Simulation summary

At the r2SCAN+rVV10 level, Sc₅GeTe₄ (R3̄m, #166) shows a heat of formation of -1.31 eV atom⁻¹.
At the r2SCAN+rVV10 level, LaPd₂GeSb (P4/nmm, #129) shows a heat of formation of -0.96 eV atom⁻¹.
According to HSE06+D3, Hg2CdZnS4 (I-4) has a heat of formation of -0.54 eV atom⁻¹.
At the GGA-PBEsol level, TaNb₂C₃ (C2/m, #12) shows a heat of formation of -0.64 eV atom⁻¹.
At the r²SCAN level, Dy2InTe (P4/mmm) (no spin) shows a heat of formation of -0.98 eV atom⁻¹.
According to r2SCAN+rVV10, Ba3InAs3 (Cmce) has a heat of formation of -1.21 eV atom⁻¹.
At the r2SCAN+rVV10 level, PtGeS (Pca2₁, #29) shows a heat of formation of -0.69 eV atom⁻¹.
According to r2SCAN+rVV10, Th3P4-type U3As4 (I-43d) has a heat of formation of -1.05 eV atom⁻¹. When U3As4 (I-43d) is measured, the formation enthalpy is -720 kJ/mol (298.15 K).
According to r²SCAN, Th₂Al₃Si (Pmm2, #25) has a heat of formation of -0.54 eV atom⁻¹.
According to r2SCAN+rVV10, Sc₈HfN₆ (R3̄, #148) has a heat of formation of -1.79 eV atom⁻¹.
According to r2SCAN+rVV10, CoHg₈As₇P₈ (P1, #1) has a heat of formation of 0.10 eV atom⁻¹.
According to r²SCAN, HfTi₂C (Cmmm, #65) has a heat of formation of -0.50 eV atom⁻¹.
At the r²SCAN level, Ba4Rh (Cmce) shows a heat of formation of -0.20 eV atom⁻¹.
At the HSE level, Cs₂CdSe₂ (Ibam, #72) shows a heat of formation of -1.14 eV atom⁻¹.
According to r²SCAN, FeRh₅Ga₄ (P4/mmm, #123) has a heat of formation of -0.64 eV atom⁻¹.
At the r²SCAN level, Hf4PdC3 (R-3m) shows a heat of formation of -0.95 eV atom⁻¹.
According to r2SCAN+rVV10, KSCN (Pbcm, #57) has a heat of formation of -0.54 eV atom⁻¹. As measured, it has a formation enthalpy of -203.4 kJ/mol, or -0.527 eV/atom (298 K).
According to HSE, Cu₃SbS₃ (P2₁2₁2₁, #19) has a heat of formation of -0.32 eV atom⁻¹. In experiments on Cu3SbS3 (P21/c), the formation enthalpy is -189.3 kJ/mol (powder, 298 K, EMF with solid electrolyte).
According to HSE06+D3, Sr₂MgTeO₆ (C2/m, #12) has a heat of formation of -2.52 eV atom⁻¹.
According to r²SCAN, ordered Mg₀.₅Cd₀.₅SiAs₂ (I4̄, #82) has a heat of formation of -0.31 eV atom⁻¹.
According to r2SCAN+rVV10, ordered HgTe₀.₈₇₅Se₀.₁₂₅ (F4̄3m, #216) has a heat of formation of -0.16 eV atom⁻¹.
According to r2SCAN+rVV10, Hg4Te3S (P-4m2) has a heat of formation of -0.15 eV atom⁻¹.
According to r2SCAN+rVV10, CsNi₂In₉ (P6/mmm, #191) has a heat of formation of -0.21 eV atom⁻¹.
According to HSE, Pr₇HfNi₈Bi₈ (F4̄3m, #216) has a heat of formation of -0.77 eV atom⁻¹.
According to r²SCAN, Sc₄As₃S (Cmmm, #65) has a heat of formation of -1.75 eV atom⁻¹.
At the r²SCAN level, Sc₃₅AlSb₁₈P₁₈ (P3m1, #156) shows a heat of formation of -1.34 eV atom⁻¹.
At the r²SCAN level, Ca₇PtSn₁₆O₃₂ (P1, #1) shows a heat of formation of -1.97 eV atom⁻¹.
According to HSE, Zn₃Ni₃₆VO₄₀ (P1̄, #2) has a heat of formation of -1.49 eV atom⁻¹.
At the HSE level, BaSr₂MgSi₂O₈ (P3̄m1, #164) shows a heat of formation of -3.09 eV atom⁻¹.
According to r²SCAN, CuAl₃As₂Se₂ (P4̄m2, #115) has a heat of formation of -0.68 eV atom⁻¹.
At the r²SCAN level, zinc-blende BeO shows a heat of formation of -2.96 eV atom⁻¹. Measurements on BeO (P63mc) find a formation enthalpy of -608 kJ/mol (298 K).
According to r²SCAN, YHf₁₅N₈ (Imm2, #44) has a heat of formation of -1.31 eV atom⁻¹.